First-principles data

NaBiF2Br2 [P4mm] by GW (G0W0 from PBE) -> computed band gap 3.0 eV
Sr2ScTaO6 [P4/mmm, #123], +1.8% shear strain between [110] and [001] by PET-OMat-S+D3(BJ) (machine-learned potential) -> strain energy 0.941 meV/atom, σ_shear 1.247 GPa
sodium chloride by PBE+D3 -> formation energy -2.0 eV per atom; vs measured: formation enthalpy -2.13 eV/atom (298 K, bomb calorimetry)
IrPdSi2 [P2_1/m, #11] by LDA -> average volume per atom 14 A^3/atom
CoPtNi2Si4 [P2_1/m, #11], +1.6% biaxial strain in the (001) plane, other dimensions held by LDA (VWN) -> average DOS within approximately ±0.4 eV of the Fermi level 0.319 states/eV per atom
wurtzite cadmium telluride [P6_3mc, #186], -0.5% biaxial strain in the (0001) plane by GGA-PBEsol -> a 4.562 angstrom, unit-cell edge length c 7.549 angstrom, calculated density 5.857 g/cm3, mean nearest-neighbor separation 2.804 angstrom, distance from tellurium to the closest atom in its first coordination shell 2.804 angstrom, longest Te bond length in the first coordination shell 2.813 angstrom; vs measured: unstrained CdTe (hexagonal, P63mc): a = 4.57, c = 7.47 Å; unstrained CdTe (wurtzite, P63mc): density 5.9 g/cm³ (300 K)
gallium antimonide by r2SCAN+rVV10 -> G_VRH 31.42 GPa, isotropic Young's modulus in the Voigt–Reuss–Hill (VRH) scheme 78.96 GPa, elastic modulus C11 84.65 GPa, elastic modulus C12 38.78 GPa, elastic modulus C44 38.80 GPa; vs measured: shear modulus 34 GPa (polycrystal, 298 K), Young's modulus 76 GPa (sphalerite), C11 88.34 GPa (cubic), C12 40.23 GPa (single crystal, 300 K), C44 43.3 GPa (single crystal, 298 K, adiabatic)
MgCuPCl [Pmm2], -0.75% uniaxial strain along [100] by LAK -> average DOS within approximately ±0.2 eV of the Fermi level 0.211 states/eV per atom, average vF 4.990 10⁵ m/s
SbAlSe2Te [R3m] by LDA (VWN) -> computed direct gap Eg,dir 0.451 eV
Cd5HgSe3Te3 [Cm, #8], -0.5% uniaxial strain along [100] by LDA -> average volume per atom 31 A^3/atom
SbBP2 [P3m1], at 3 GPa by LDA -> average DOS within approximately ±0.4 eV of the Fermi level 0.287 states/eV per atom
KLi2BN2 [I4/mmm, #139] by LDA -> elastic modulus C33 109.2 GPa, elastic modulus C44 19.35 GPa
ordered Hf0.25Zr0.5Ti0.25O2 [P-42m, #111] by GGA-PBEsol (remark: doubtful) -> distance from zirconium to the closest atom in its first coordination shell 2.082 angstrom
Au3Bi2PS6 [P-3m1, #164] by LDA -> average DOS within approximately ±0.4 eV of the Fermi level 0.264 states/eV per atom
K2YTe2F [Cmmm] by GGA-PBE -> hole effective mass (harmonic mean over directions) 0.565 m₀
Be3MgO4 [Pm] by GGA-PBEsol -> effective mass of electrons 0.49 m₀
Gd2AsO2 [I4/mmm, #139] by MACE-MPA-0 (machine-learned potential) -> formation energy -2.7 eV per atom
ordered Si0.5Ge0.5 [R-3m, #166] by MACE-MPA-0 (machine-learned potential) -> G_VRH 47.05 GPa, isotropic Young's modulus in the Voigt–Reuss–Hill (VRH) scheme 117.6 GPa, elastic modulus C11 148.9 GPa, elastic modulus C12 48.33 GPa, elastic modulus C13 36.57 GPa, elastic modulus C33 165.4 GPa
Cu4S2TeSe [P-6m2] by MACE-MPA-0 (machine-learned potential) -> formation energy 0.0 eV per atom
Pb2SiC [Cm] by TPSS -> computed band gap 0.0 eV
Sn2Ge2SSe3 [Pm], +0.8% biaxial strain in the (001) plane by rev-vdW-DF2 -> a 4.499 angstrom, b-axis lattice constant 4.017 angstrom, unit-cell edge length c 11.11 angstrom, calculated density 5.389 g/cm3, mean nearest-neighbor separation 2.642 angstrom, distance from sulfur to the closest atom in its first coordination shell 2.424 angstrom
TaNbO5 [P21/m], +1.6% biaxial strain in the (001) plane by GGA-PBEsol -> hole effective mass (harmonic mean over directions) 2.243 m₀
AuCo4In3 [P-6m2, #187], at 5 GPa by MACE-MPA-0 (machine-learned potential) -> average volume per atom 17 A^3/atom
VW2MoSi8 [P2/m, #10], +2% biaxial strain in the (010) plane, other dimensions held by WC -> computed band gap 0.0 eV